| Compound | Symmetry | System | Theory | Volume [Å^3/atom] | experimental value |
|---|---|---|---|---|---|
| cubic intermetallic MnNiPtAl | F-43m | - | MS0 | 13.3 | - |
| orthorhombic intermetallic Mg5Y | Cmmm | - | hybrid DFT (HSE06) | 24.6 | - |
| orthorhombic zirconium silicide Zr2Si3 | Fdd2 | - | PET-OMAD-S (machine-learned potential) | 16.2 | - |
| hexagonal hafnium zinc gallium carbide Hf4ZnGaC2 | P-6m2 | - | WC | 16.0 | - |
| KNa2VO4 | I-42m | - | hybrid DFT (HSE06) | 15.2 | - |
| Heusler Co2MnSi | Fm-3m | (001) in-plane biaxial strain of +0.5% | DFT (r2SCAN) | 10.9 | unstrained Co2MnSi (Fm-3m): volume = 11.09 Å³/atom (diffraction) |
| monoclinic gold aluminum sulfide AuAlS2 | P2/c | uniaxial strain ε = +0.75% along [001] | DFT-PBEsol | 18.5 | - |
| rhombohedral lanthanum indium selenide LaInSe2 | R3m | - | PET-OMat-S (machine-learned potential) | 32.6 | - |
| tetragonal intermetallic In2PtAg | P4/mmm | - | DFT (r2SCAN) | 18.6 | - |
| hexagonal hafnium diboride | - | uniaxial strain ε = -3% along [11-20] | PET-OMAD-S (machine-learned potential) | 9.6 | unstrained HfB2 (P6/mmm): volume = 9.90 Å³/atom (diffraction) |
| cubic beryllium oxide (BeO) | F-43m | (001) in-plane biaxial strain of +3% | DFT-PBEsol | 7.1 | unstrained BeO (P63mc): volume = 6.90 Å³/atom (diffraction) |
| cubic manganese iron silicide MnFe2Si | Fm-3m | - | DFT (r2SCAN) | 10.7 | volume = 10.92 Å³/atom (diffraction) |
| monoclinic ordered HfPtZn0.5Hg0.5 | C2/m | (001) in-plane biaxial strain of -0.8% | hybrid DFT (HSE06) | 17.8 | - |
| monoclinic bismuth indium selenide BiInSe3 | P2_1/m | - | DFT-PBEsol | 27.8 | - |
| tetragonal cesium strontium arsenide CsSrAs | P4/nmm | - | optB88-vdW | 40.7 | - |
| NbTiSiGe3 | C2 | - | DFT-PBEsol | 15.3 | - |
| tetragonal intermetallic MoRh | P4/mmm | - | optPBE-vdW | 14.9 | - |
| monoclinic magnesium bismuth oxide MgBi2O6 | C2/m | - | r²SCAN+D3(BJ) | 13.5 | - |
| cubic intermetallic ZrCuAuZn | F-43m | - | AM05 | 16.0 | - |
| InAl2SbAs2 | P3m1 | - | DFT (LDA) | 25.9 | - |
| tetragonal calcium zinc tungsten oxide CaZnW2O8 | I-4 | - | DFT (r2SCAN) | 11.9 | - |
| tetragonal copper silicide Cu4Si | I4/m | - | r²SCAN+rVV10 | 11.4 | - |
| cubic gold thallium titanium sulfide Au3TlTiS4 | P-43m | - | DFT (r2SCAN) | 24.9 | - |
| 10H-SiC | P3m1 | +0.5% uniaxial strain along [0001] | GFN1-xTB (tight binding) | 11.3 | unstrained SiC (P3m1): volume = 10.34 Å³/atom (diffraction) |
| InAl3As3N | Pm | - | DFT-PBEsol | 20.1 | - |
| orthorhombic SnCu6TeSe4S4 | Imm2 | - | hybrid DFT (HSE06) | 21.9 | - |
| hexagonal Hf2N2Se | P6_3/mmc | (0001) in-plane biaxial strain of +1.5% | DFT (LDA) | 14.6 | - |
| orthorhombic Ca2PN3 | Cmc2_1 | - | vdW-DF3-opt2 | 13.8 | - |
| monoclinic ordered In0.5Ga0.25Al0.25As0.75P0.25 | Cm | (001) in-plane biaxial strain of +1% | MACE-MPA-0+D3(BJ) (machine-learned potential) | 25.1 | - |
| monoclinic CdCu2GeSSe3 | Cm | at 2 GPa | hybrid DFT (HSE06) | 21.9 | - |
| trigonal ordered In0.5Ga0.5As0.25Sb0.75 | P3m1 | - | r²SCAN+SOC | 30.5 | - |
| trigonal tantalum nickel arsenide TaNi2As2 | P-3m1 | - | PET-OMat-S (machine-learned potential) | 15.5 | - |